DFT results

1. SnSi3CGe3 (R3m, rhombohedral): PET-OMat-S (machine-learned potential) elastic constant C44 38.93 GPa, Poisson's ratio (Hill average) 0.255, Vickers hardness (empirical estimate) 6.917 GPa, longitudinal speed of sound in a polycrystal 5.579 km/s, transverse speed of sound in a polycrystal 3.199 km/s, elastic Debye temperature 389.3 K
2. MgPd6Au intermetallic (P4/mmm, tetragonal), +4.5% biaxial strain in the (110) plane: PBEsol strain normal to the (110) plane -3.209 %
3. CuAu-ordered Ga2SbAs, +1.6% biaxial strain in the (100) plane, other dimensions held: PBEsol lowest optical phonon at the zone centre (negative if imaginary) 62.14 cm⁻¹
4. WMoN2 (P3m1), -2% biaxial strain in the (10-10) plane: PBE (remark: doubtful) mean Fermi velocity 3.310 10⁵ m/s, energy relative to the unstrained cell 12.35 meV/atom
5. SiGe (P21, monoclinic): r2SCAN shortest distance from Si to another atom 2.351 Å
6. indium gallium selenide (InGaSe2) (R3m, rhombohedral): PBE+D4 volume 26.6 Å³ per atom
7. Cd4HgSe2Te3 (Imm2, orthorhombic), +0.5% biaxial strain in the (100) plane: Stillinger-Weber (force field) volume 31.5 Å³ per atom
8. SnSi7C8 (R3m, rhombohedral), +2.25% shear strain between [11-20] and [1-100]: LDA computed band gap 0.00 eV
9. yttrium strontium titanium oxide (Y2SrTiO6) (R32, rhombohedral), at 2 GPa: PBEsol change in volume -2.002 %
10. yttrium zinc silicide (YZn2Si2) (P-3m1, trigonal): PBEsol volume 18.8 Å³ per atom
11. strontium zirconium tin oxide (Sr2ZrSnO6) (P4/mbm, tetragonal): LAK (remark: doubtful: it includes the strain energy of another functional's geometry) energy relative to the I4/m order 9.782 meV/atom
12. rock-salt cadmium telluride: PBE transverse speed of sound in a polycrystal 1.696 km/s, elastic Debye temperature 184.0 K [experimental value: CdTe (F-43m): Debye temperature = 162 K; CdTe (zincblende, F-43m): transverse speed of sound = 1.7 km/s (300 K)]
13. barium lead zirconium oxide (BaPbZr2O6) (P4/mmm, tetragonal), +0.8% uniaxial strain along [001]: PBEsol lattice constant a 4.157 Å, lattice constant c 8.389 Å, density 7.136 g/cm³, mean distance to the nearest neighbour 2.254 Å, shortest distance from Zr to its first shell of neighbours 2.076 Å, longest distance from Zr to its first shell of neighbours 2.118 Å
14. FeCoNi2 intermetallic (F-43m, cubic): PBE net moment 1.41 μB per atom
15. Sn3GeSi2N8 (Pm): HSE06@PBE computed smallest direct gap 2.296 eV
16. tin silicide (Sn3Si5) (Cmm2, orthorhombic), -2% uniaxial strain along [100]: PET-OMat-S (machine-learned potential) volume 25.4 Å³ per atom
17. lanthanum yttrium aluminum oxide (LaYAl2O6) (I-42m, tetragonal), on the lattice of LaBiAl2O6: SCAN computed band gap 4.18 eV
18. sodium potassium niobium selenide (NaKNbSe2) (P3m1, trigonal): PET-OMat-S (machine-learned potential) bulk modulus 24 GPa
19. rutile GeO2 (P42/mnm), -0.8% biaxial strain in the (001) plane: rigid-ion Morse (force field) energy relative to the unstrained cell 1.952 meV/atom, mean in-plane stress, positive in tension -4.214 GPa
20. In2S3 (indium sulfide) (Cc, monoclinic): PBEsol density 4.251 g/cm³, mean distance to the nearest neighbour 2.458 Å, lattice constant a 11.97 Å, lattice constant b 6.936 Å, lattice constant c 7.350 Å, β of the conventional cell 123.5 ° [experimental value: In2S3 (β, I41/amd): density = 4.63 g/cm³ (300 K)]
21. Pt4Ni4GeSi7 (Pm), -3.6% biaxial strain in the (001) plane: LDA density of states within about 0.4 eV of the Fermi level 0.316 states/eV per atom
22. CoMnCS (Pmn21, orthorhombic): optB86b-vdW (remark: doubtful: it includes the strain energy of another functional's geometry) energy of formation -0.08 eV per atom
23. CoFe (C2/m): SevenNet-0 (machine-learned potential) volume 11.3 Å³ per atom [experimental value: CoFe (Pm-3m): volume = 11.66 Å³/atom (diffraction)]
24. yttrium rhodium silicide (YRh2Si2) (I4/mmm, tetragonal), at 2 GPa: r2SCAN volume 16.1 Å³ per atom